Compound; Symmetry; Case; Method; Remark; Calculated band-gap energy [eV]; lab value
CoAl2; I4/mmm; -; RPBE; -; 0.00; -
trigonal In₂GaPSb₂; P3m1; on the lattice of In2GaAsSb2; HSE; -; 0.00; -
cubic MoCo; Pm3̄m; -; GGA-PBE; -; 0.00; -
GeO2; Cc; -0.75% biaxial strain in the (001) plane; mBJ; -; 6.00; unstrained GeO2 (rutile, P42/mnm): band gap = 4.68 eV (10 K, optical absorption)
InB5N6; P-62m; at 2 GPa; HSE06@PBE; -; 3.36; -
monoclinic LuScSi₂O₇; C2; on the lattice of YLuSi2O7; GGA-PBE; -; 4.22; -
LuTbFe4; F-43m; -; GGA-PBEsol; -; 0.00; -
Mg2HgSeTe2; P3m1; on the lattice of Cd2HgSeTe2; HSEsol; -; 1.25; -
rutile SnO2; P42/mnm; -; PW91; -; 1.00; band gap = 3.6 eV (rutile, direct, low temperature)
Hf₂V₂S₃Se₅; -; two-dimensional structure, on the lattice of Hf2Sn2S3Se5; GGA-PBEsol; -; 0.00; -
hexagonal SnZnS₂; P6̄m2; -; HSE; -; 1.89; -
trigonal NbRe₃S₆Se₂; P3m1; -; DFT-LDA; -; 0.00; -
tetragonal Y₂VPO₈; I4̄m2; -; GGA-PBEsol; -; 3.03; -
rhombohedral Nb₅C₂N₃; R3̄m; -; GGA-PBEsol; -; 0.00; -
tetragonal Ti₂PtCu; P4/mmm; -; GGA-PBE; -; 0.00; -
rhombohedral BiSb₃Se₃Te₃; R3m; +1.6% biaxial strain in the (001) plane; PBE+D3(BJ); doubtful: the gap is so narrow that the bands may be crossed or inverted; 0.08; -
rhombohedral In₂Sb₂Se₃Te₃; R3m; -; DFT-LDA; -; 0.00; -
tetragonal CaIn₂Si₂; P4mm; -; WC; -; 0.00; -
tetragonal Cs₂BrCl; P4/mmm; -; GW (G0W0 from LDA); -; 7.02; -
orthorhombic PdNiGe₂; Pmn2₁; -3.6% biaxial strain in the (001) plane; PW91; -; 0.00; -
hexagonal GeC (germanium carbide); P6₃/mmc; -; vdW-DF-cx; -; 0.00; -
K4TeO5; P-1; -; PBE0; -; 4.22; -
tetragonal CsAgF₃; I4/mcm; -3.6% biaxial strain in the (100) plane, other dimensions held; r²SCAN; -; 0.00; -
hexagonal Na3Sb; P63/mmc; on the lattice of Na3Bi; GGA-PBEsol; -; 0.23; Na3Sb (hexagonal, P63/mmc): band gap = 1.1 eV (n-type photocathode)
orthorhombic PbO (lead(II) oxide); Pmn2₁; on the lattice of SnO; HSE06@PBE; -; 2.52; unstrained PbO (tetragonal, P4/nmm): band gap = 1.9 eV (indirect)
Se5S; P1; -2% uniaxial strain along [001]; DFT-LDA; -; 0.93; -
orthorhombic perovskite barium titanate; -; -1.5% biaxial strain in the (010) plane; HSEsol; -; 3.70; BaTiO3 (P4mm): band gap = 3.3 eV (n-type)
cubic PbP; Fm3̄m; at 4 GPa; DFT-LDA; -; 0.00; -
tetragonal Ag₂Li₂OI₂; I4/mmm; -; mBJ; -; 1.93; -
orthorhombic YCoC₂; Amm2; -; GGA-PBE; -; 0.00; -
Ti2Se3Te; P-3m1; on the lattice of Hf2Se3Te; DFT-LDA; -; 0.00; -
LuNbSe4; P-6m2; +1% biaxial strain in the (0001) plane; r2SCAN+D3(BJ); -; 0.00; -